{"formula": "trigonal Ba₂MgH₆", "sg": "P3̄m1", "xc": "GGA-PBEsol", "enthalpy of formation [eV/atom]": -0.50}
{"formula": "monoclinic Nb₂Pt₂S₆TeSe", "sg": "Cm", "xc": "PET-OMAD-S (machine-learned potential)", "remark": "doubtful: it includes the strain energy of another functional's geometry", "enthalpy of formation [eV/atom]": -0.63}
{"formula": "tetragonal RhNi₄Cu₄", "sg": "I4/mmm", "xc": "GGA-PBEsol", "net spin moment [μB/atom]": 0.07}
{"formula": "monoclinic W₃Cu₂Al₄", "sg": "C2/m", "xc": "SG4", "volume per atom [Å^3/atom]": 14.2}
{"formula": "(110) tetragonal BaMg surface", "sg": "P4/mmm", "case": "film thickness 12.2 Å", "xc": "GGA-PBEsol", "DOS within ~0.2 eV of EF [states/eV per atom]": 1.050}
{"formula": "tetragonal Sr₂CaSbBr₃", "sg": "P4/mmm", "case": "Ca_Sr⁰ center, 28-atom host supercell", "xc": "DD-RSH-CAM", "calculated width of the largest electronic gap close to EF [eV]": 2.923, "calculated energy gap between occupied and unoccupied states [eV]": 2.923}
{"formula": "orthorhombic GaAlBN₃", "sg": "Cmc2₁", "case": "V_N⁰ center (site 1 of 3), 24-atom supercell, elemental reference states", "xc": "PET-OMat-S (machine-learned potential)", "E_f [eV]": 3.83}
{"formula": "(010) monoclinic Y₂CuAl₃ surface", "sg": "Cm", "case": "film thickness 11.1 Å", "xc": "LDA", "remark": "doubtful: it includes the strain energy of another functional's geometry", "specific surface energy [J m-2]": 1.52}
{"formula": "HfTeHI", "sg": "R3m", "case": "sheet, 1 layer", "xc": "rVV10", "remark": "doubtful", "electron affinity (EA) [eV]": 2.75}
{"formula": "rock-salt InN", "sg": "Fm-3m", "case": "F substituting for N, 6.25% F", "xc": "HSE", "calculated energy gap between occupied and unoccupied states [eV]": 0.000}
{"formula": "monoclinic MgZn₇O₈", "sg": "C2", "case": "Liᵢ⁰ center, 32-atom host supercell", "xc": "GGA-PBEsol", "calculated width of the largest electronic gap close to EF [eV]": 0.893, "calculated energy gap between occupied and unoccupied states [eV]": 0.000}
{"formula": "Ta2VO6", "sg": "P42/mnm", "case": "Sb substituting for Ta, 1 in 8", "xc": "HSE", "remark": "not the ground state; doubtful: the cell isn't fully relaxed", "substitution energy E_sub [eV]": 5.81}
{"formula": "SrAgBi", "sg": "F-43m", "case": "(110) surface, 7.5 Å film", "xc": "HISS+SOC", "calculated minimum direct band gap [eV]": 0.768}
{"formula": "Mo₂Se₃Te", "case": "Se_Te⁰ center in a sheet, 36-atom supercell, elemental reference states", "xc": "vdW-DF2", "remark": "doubtful: it includes the strain energy of another functional's geometry", "E_f [eV]": -1.01}
{"formula": "SnGeBi2Se5", "sg": "Cm", "case": "(010) surface, 11.6 Å film", "xc": "rSCAN", "E_vac − E_VBM [eV]": 4.90}
{"formula": "orthorhombic CsK₂Li₃Se₃O₁₂", "sg": "Imm2", "xc": "r²SCAN", "remark": "doubtful: the cell and its end members may not have kept one structure", "ΔH_mix relative to CsLiSeO₄ (F4̄3m) and KLiSeO₄ (F4̄3m) [meV/atom]": 0.290}
{"formula": "(010) orthorhombic Pt₃Ni₂Al surface", "sg": "Cmmm", "case": "film thickness 17.4 Å", "xc": "r²SCAN", "net spin moment [μB/atom]": 0.37}
{"formula": "orthorhombic Sr₃Sn₂O₇", "sg": "Cmcm", "case": "C_O center (site 1 of 4), substitution level 1/14", "xc": "HISS", "calculated width of the largest electronic gap close to EF [eV]": 3.159, "calculated energy gap between occupied and unoccupied states [eV]": 3.159, "total magnetization of the cell [μB]": 2, "largest atomic spin magnetic moment [μB]": 1.270}
{"formula": "hexagonal Ni₂Si₃", "sg": "P6₃/mmc", "case": "Co_Ni center, substitution level 1/12", "xc": "GGA-PBEsol", "substitution energy E_sub [eV]": -0.10}
{"formula": "monoclinic InGa₄Al₃Sb₈", "sg": "Cm", "xc": "vdW-DF3-opt1", "calculated energy gap between occupied and unoccupied states [eV]": 0.000}
{"formula": "trigonal zirconium ruthenium phosphide", "sg": "P31m", "case": "Sb_P center (next to 3 Ru and 6 Zr), substitution level 1/9", "xc": "PET-OMat-S (machine-learned potential)", "substitution energy E_sub [eV]": 2.29}
{"formula": "tetragonal TaW₄Mo₅", "sg": "P4/mmm", "xc": "SG4", "remark": "doubtful: it includes the strain energy of another functional's geometry", "enthalpy of formation [eV/atom]": -0.06}
{"formula": "(101̄0) trigonal CoPtCu₄ surface", "sg": "P3̄m1", "case": "film thickness 9.0 Å", "xc": "WC", "net spin moment [μB/atom]": 0.27}
{"formula": "cubic AuAg₇", "sg": "Fm3̄m", "xc": "AM05", "DOS within ~0.4 eV of EF [states/eV per atom]": 0.268}
{"formula": "orthorhombic Zr₂TiGeO₈", "sg": "C222", "case": "Zr_Ti⁰ center, 48-atom host supercell", "xc": "DD-r2SCANH", "calculated width of the largest electronic gap close to EF [eV]": 5.383, "calculated energy gap between occupied and unoccupied states [eV]": 5.383}
{"formula": "hexagonal Hf₃Zr₂Ge₃", "sg": "P6₃/mcm", "case": "Sc_Zr center, substitution level 1/8", "xc": "GGA-PBEsol", "remark": "doubtful", "substitution energy E_sub [eV]": 0.00}
{"formula": "chalcopyrite magnesium silicon diphosphide", "sg": "I4̄2d", "case": "Rh_Mg center, substitution level 1/16", "xc": "GGA-PBEsol", "substitution energy E_sub [eV]": 1.61}
{"formula": "tetragonal Ti₂MnIn", "sg": "P4/mmm", "case": "Tl_In center, substitution level 1/8", "xc": "r2SCAN+SOC", "remark": "doubtful: it includes the strain energy of another functional's geometry", "substitution energy E_sub [eV]": 0.60}
{"formula": "(001) orthorhombic BaSrGe₃ surface", "sg": "Cmcm", "case": "film thickness 6.3 Å", "xc": "rev-vdW-DF2", "workfunction [eV]": 3.30}
{"formula": "cubic Mg₇Au", "sg": "Fm3̄m", "case": "Cd_Mg center (next to 12 Mg), substitution level 1/56", "xc": "GGA-PBEsol", "remark": "doubtful", "DOS within ~0.4 eV of EF [states/eV per atom]": 0.483}
{"formula": "rhombohedral lanthanum iron oxide", "xc": "HSE", "DOS within ~0.4 eV of EF [states/eV per atom]": 0.000, "largest atomic spin magnetic moment [μB]": 4.189, "observed": "LaFeO3 (orthorhombic perovskite, Pnma): ordered moment 4.6 μB (for Fe)"}
{"formula": "trigonal In₂Ga₄PSb₅", "sg": "P3m1", "case": "Sn_Sb center (site 1 of 5), substitution level 1/20", "xc": "GGA-PBEsol", "remark": "doubtful: the moment doesn't fit the electron count, so bands are partly filled on this k-mesh", "total magnetization of the cell [μB]": 0.720, "largest atomic spin magnetic moment [μB]": 0.082}